At the mBJ level, S incorporated on the N sublattice (site 2 of 4) in alpha-Si3N4 (1/16 substitution) shows a total spin moment per cell of 1 Bohr magnetons and a maximum site-projected spin moment of 0.043 Bohr magnetons. According to DFT-PBEsol, the (100) surface of SrAg2Si2 [I4/mmm] (4.3 Å film) (remark: doubtful: it includes the strain energy of another functional's geometry) has a surface energy per unit area of 1.23 J/m². At the MACE-MPA-0 (machine-learned potential) level, a neutral Sb interstitial in Ga3AsSb2 [P3m1] (24-atom cell, from the pure elements) shows a defect formation enthalpy ΔHf of 2.59 eV. According to DFT-PBEsol, Sn incorporated on the In sublattice (site 2 of 6) in In6PAs3Sb2 [Cm] (1/12 substitution) has an a of 5.798 Å, a unit-cell edge length b of 5.764 Å, a c-axis lattice parameter of 17.57 Å, a doped-site bond distance d_avg, averaged over the 5 nearest neighbours of 2.874 Å and an atomic volume change ΔΩ/Ω0 of 0.774 %. According to DFT (LDA), a (100) slab of Si2CGe [Pmn21] (6.9 Å thick layer) (remark: doubtful: it includes the strain energy of another functional's geometry) has a surface energy per unit area of 1.35 J/m². According to DFT-PBEsol, In4Te5S [Cm] (remark: doubtful) has a hole conductivity effective mass (directional harmonic mean) of 0.535 m_e. When InAs (wurtzite, P63mc) is measured, the band gap is 0.48 eV (nanostructure, 10 K, polarized photocurrent spectroscopy). According to DFT-PBE, the (10-10) surface of wurtzite InAs [P63mc] (3.7 Å film) has a theoretical Eg^dir of 1.511 eV. According to DFT-r2SCAN, Ga6PNAs3Sb [Cm] (remark: doubtful: it includes the strain energy of another functional's geometry) has an enthalpy of formation of -0.28 eV/atom. According to DFT-PBEsol, a (101) slab of RbAu4In2 [I4/mcm] (12.1 Å thick layer) (remark: doubtful) has a near-Fermi-level density of states (DOS, window half-width ≈ 0.2 eV) of 0.315 states/eV per atom. At the DFT-PBEsol level, Sn incorporated on the Fe sublattice in monoclinic FePO4 (1/4 substitution) shows a total spin moment per cell of 14 Bohr magnetons and a maximum site-projected spin moment of 3.901 Bohr magnetons. At the DFT-r2SCAN level, a neutral Al vacancy (site 4 of 5) in InAl5N6 [Cm] (36-atom host supercell) shows a theoretical widest gap in the density of states around EF of 1.886 eV and a theoretical energy gap between occupied and unoccupied states of 0.435 eV. According to MACE-MPA-0 (machine-learned potential), GaAl5P4Sb2 [Cm] has an enthalpy of formation of -0.39 eV/atom.